DFT results

PET-OMat-S (machine-learned potential) gives FeRuCo3Ni3 (P-4m2) (1 + 1 superlattice) an average volume per atom of 11 Å3/atom.
CHGNet 0.3.0 (machine-learned potential) gives calcium bromide chloride (#216) (superlattice, 1/1 stacking) an average volume per atom of 28 Å3/atom.
In the lab, AgInS2 (chalcopyrite, I-42d) shows a density of 4.97 g/cm³. PBEsol predicts that CuAu-type AIS has a mass density of 5.004 g/cm3, an average nearest-neighbor distance of 2.488 Å, a lattice parameter a of 4.009 Å, a unit-cell edge length c of 5.920 Å and an average distance d_avg from Ag to the 4 nearest atoms of 2.500 Å.
PBE gives Mn6ZnHgCN (P4/mmm) (2 + 2 superlattice) a mass density of 8.424 g/cm3, an average nearest-neighbor distance of 2.111 Å, a lattice parameter a of 3.988 Å, a unit-cell edge length c of 15.41 Å, an average distance d_avg from Zn to the 12 nearest atoms of 2.723 Å and an average distance d_avg from Hg to the 12 nearest atoms of 2.856 Å.
PBEsol gives Ti2SeS (Pmc21) (1 + 1 superlattice) a theoretical E_gap of 0.0 eV.
MACE-MPA-0+D3(BJ) (machine-learned potential) predicts that a 2D slab of molybdenum diselenide (bilayer, 0° twist, Se atop Mo) has an adhesion energy between the two layers of 0.458 J m-2.
PBEsol predicts that CoAgCu2 (I4/mmm) (remark: not the ground state) has a magnetic moment per atom of 0.4 μB per atom.
r2SCAN predicts that W3Re (#10) has a ΔEf of 0.0 eV/atom.
HSEsol gives a 2D slab of molybdenum ditelluride (two monolayers stacked with a 180° twist, tellurium above molybdenum) an ionization potential (IP) of 5.3 eV.
r2SCAN predicts that CdHgSSe (P2221) (1 + 1 superlattice) (remark: doubtful: the gap is so narrow that the bands may be inverted) has an electron band mass of 0.04 mₑ.
PBE predicts that YCu2SiGe (#107) has a ΔEf of -0.6 eV/atom.
HSE06@PBE gives a 2D slab of tungsten diselenide (180°-twisted bilayer, Se-on-Se stacking) a CBM depth below vacuum of 3.3 eV.
r2SCAN predicts that ordered In0.25Al0.75As0.5P0.5 (#38) (superlattice, 1/1 stacking) has a mass density of 3.698 g/cm3, an average nearest-neighbor distance of 2.421 Å, a lattice parameter a of 4.019 Å, a b-axis length of 8.018 Å, a unit-cell edge length c of 11.36 Å and an average distance d_avg from As to the 4 nearest atoms of 2.486 Å.
PET-OMat-S (machine-learned potential) gives CeYCu2Zn2P4 (#6) (superlattice, 1/1 stacking) an average volume per atom of 18 Å3/atom.
MACE-MPA-0+D3(BJ) (machine-learned potential) gives ordered Hf0.5Zr0.5Cl4 (#2) (superlattice, 2/2 stacking) a polycrystalline shear modulus in the Voigt-Reuss-Hill approximation of 7.31 GPa, a polycrystalline Young's modulus (Hill) of 18.58 GPa and a polycrystalline Poisson's ratio ν (Hill average) of 0.271.
Measurements on LuAuSn (F-43m) find a volume of 23.58 Å³/atom (diffraction). r2SCAN gives LuAuSn (#186) an average volume per atom of 23 Å3/atom.